2H-SiC, +2.25% shear deformation between [0001] and [11$\bar{2}$0]; r²SCAN+rVV10; calculated E$_g$^dir: 4.463 eV; vs expt.: unstrained SiC (3C, F-43m): smallest direct gap = 6.0 eV (298 K)
B3 ZnO, at 15 GPa; HSE06@PBE; calculated E$_g$^dir: 2.674 eV; vs expt.: ZnO (zinc blende, F-43m) at ambient pressure: band gap = 3.27 eV
cubic BAs, biaxial ε$_∥$ = +1.2%, (001) plane; PBE0@PBE; calculated E$_g$^dir: 4.505 eV; vs expt.: unstrained BAs (zinc blende, F-43m): smallest direct gap = 4.12 eV (300 K, spectroscopic ellipsometry)
rhombohedral AgBiSe$_2$; HSEsol; calculated E$_g$^dir: 1.230 eV